When NaS2 (I-42d) is measured, the volume is 22.62 Å³/atom (diffraction).
Q: What does RPBE+D3 give for NaS2 [No. 164]?
A: The volume is 20.3 Å³ per atom.

Task: estimate the PET-OMAD-S (machine-learned potential) result for ordered Ga4P2.5Sb0.5Bi [No. 160].
Answer: shear modulus (Hill average) 27.82 GPa, Young's modulus (Hill average) 72.42 GPa, elastic constant C11 98.56 GPa, elastic constant C12 43.16 GPa, elastic constant C13 36.43 GPa and elastic constant C33 118.1 GPa

Q: What does MACE-MPA-0 (machine-learned potential) give for YSiGeNbS8 [I-4m2] (-3% biaxial strain in the (001) plane)?
A: The volume is 21.6 Å³ per atom.

Q: What does DFT (PBE) give for VWTa3C5 [No. 160]?
A: The density of states within about 0.2 eV of the Fermi level is 0.421 states/eV per atom.

Q: What does HSE06@PBE give for LuGa2AlO6 [Cm]?
A: The calculated smallest direct gap is 4.636 eV.

Experimentally, HfO2 (P21/c) has a smallest direct gap of 5.61 eV (monoclinic, powder, 300 K, diffuse reflectance).
Task: estimate the HSE06@PBE result for monoclinic HfO2 [No. 14].
Answer: calculated smallest direct gap 5.917 eV

Q: What does DFT (r2SCAN) give for ordered TaAs0.5P0.5 [No. 44]?
A: The calculated band gap is 0.00 eV.

Q: What does r²SCAN+rVV10 give for ordered TaMoSe0.5Te3.5 [No. 6] (under biaxial strain of +0.75% in the (001) plane)?
A: The longest distance from Te to its first shell of neighbours is 2.888 Å and the strain normal to the (001) plane is -0.979 %.

Task: estimate the DFT (PBEsol) result for SnTiSe [No. 156] (fixed TiSnS cell).
Answer: calculated band gap 0.00 eV

Q: What does DFT (r2SCAN) give for WNa2Se4 [No. 189] (remark: doubtful: it includes the strain energy of another functional's geometry)?
A: The formation energy is -0.66 eV per atom.

Q: What does PET-OMat-S (machine-learned potential) give for Zn3GeO4 [No. 8] (8 GPa)?
A: The volume is 12.3 Å³ per atom.

Q: What does DFT (PBE) give for AuHf2 [No. 139] (under biaxial strain of +1.5% in the (001) plane)?
A: The strain normal to the (001) plane is -1.911 %.

Q: What does DFT (PBE) give for AlGa5N6 [No. 157]?
A: The lowest optical phonon at the zone centre (negative if imaginary) is 144.2 cm⁻¹, the mean electronic relative permittivity is 5.662, the long-wavelength refractive index (mean over directions) is 2.379 and the birefringence (extraordinary less ordinary index) is 0.039.

Q: What does DFT (PBEsol) give for ordered Si0.5Ge0.5 [No. 156] (uniaxial [11-20] strain of +2.4%)?
A: The lattice constant a is 3.927 Å, the lattice constant c is 12.81 Å, the density is 3.851 g/cm³, the mean distance to the nearest neighbour is 2.387 Å, the shortest distance from Ge to its first shell of neighbours is 2.403 Å and the longest distance from Ge to its first shell of neighbours is 2.473 Å.

Q: What does DFT (r2SCAN) give for ZnBaF4 [No. 36] (uniaxial [100] strain of -0.5%)?
A: The energy relative to the unstrained cell is 0.094 meV/atom and the uniaxial stress, positive in tension is -0.408 GPa.

Q: What does HSE06@PBE give for a sheet of SnO (+4% in-plane uniaxial strain perpendicular to the shortest lattice vector, other dimensions fixed)?
A: The ionization energy is 6.02 eV.

Task: estimate the DFT (PBEsol) result for ordered Ge0.125Si0.875 [No. 38] (uniaxial [001] strain of +0.5%).
Answer: energy relative to the unstrained cell 0.184 meV/atom and uniaxial stress, positive in tension 0.589 GPa

Q: What does DFT (PBE) give for Hf2N [No. 136] (+3% [001] uniaxial strain, lateral dimensions fixed)?
A: The calculated band gap is 0.00 eV.

Task: estimate the PET-OMAD-S (machine-learned potential) result for WTa [No. 65].
Answer: formation energy -0.05 eV per atom

Q: What does CHGNet 0.3.0 (machine-learned potential) give for a sheet of Sb2Te3 (in-plane strain: +1.5%, biaxial) (remark: without LO-TO splitting)?
A: The highest zone-center phonon is 111 cm⁻¹.

Q: What does vdW-DF-cx give for Ta2ZrC3 [No. 71]?
A: The density of states within about 0.4 eV of the Fermi level is 0.284 states/eV per atom.

Task: estimate the DFT (PBE) result for ZnCdSeTe [Pmm2].
Answer: formation energy -0.53 eV per atom

Task: estimate the CHGNet 0.3.0 (machine-learned potential) result for MgSiN2 [R-3m].
Answer: energy relative to the Pna21 structure 316.4 meV/atom

Task: estimate the revPBE result for ordered BaTi0.5Hf0.5O3 [No. 225].
Answer: formation energy -3.20 eV per atom

Task: estimate the DFT (LDA) result for SnZrBa2O6 [No. 123] (uniaxial [001] strain of +3%).
Answer: electron effective mass 0.30 electron masses

Q: What does PET-OMat-S (machine-learned potential) give for Zn3ScC2 [No. 191]?
A: The bulk modulus is 125 GPa.

Task: estimate the DFT (PBEsol) result for WAsO5 [No. 62] (fixed WPO5 cell).
Answer: mean distance to the nearest neighbour 1.724 Å and mean distance from the As site to its 4 nearest neighbours 1.686 Å

Q: What does DFT (PBEsol) give for FeNi4CuS8 [No. 216]?
A: The density of states within about 0.4 eV of the Fermi level is 0.580 states/eV per atom.

Task: estimate the Stillinger-Weber (force field) result for zinc-blende ZnS (+1% equibiaxial strain in (111), other strain components zero).
Answer: energy relative to the unstrained cell 1.983 meV/atom and mean in-plane stress, positive in tension 1.558 GPa

Task: estimate the DFT (PBE) result for ordered Hf0.5Zr0.5O2 [No. 115] (uniaxial [110] strain of +1.6%) (remark: without LO-TO splitting).
Answer: highest zone-center phonon 628 cm⁻¹

Q: What does DFT (PBEsol) give for InTi3 [No. 194] (fixed Ti3Al cell) (remark: doubtful: differences from other cells or methods may come from unequal k-meshes, smearings or other settings; without LO-TO splitting)?
A: The highest zone-center phonon is 292 cm⁻¹.

Experiment gives Ca5Ga2As6 (Pbam) a = 11.357, b = 13.224, c = 4.138 Å (diffraction, on the paper's own axes). Experiment gives unstrained Ca5Ga2As6 (orthorhombic, Pbam) a density of 4.11 g/cm³ (directly measured).
Task: estimate the DFT (r2SCAN) result for Ca5Ga2As6 [Pbam] (-2.4% biaxial strain in the (100) plane).
Answer: lattice constant a 11.52 Å, lattice constant b 12.86 Å, lattice constant c 4.053 Å, density 4.367 g/cm³, mean distance to the nearest neighbour 2.658 Å and shortest distance from Ga to its first shell of neighbours 2.461 Å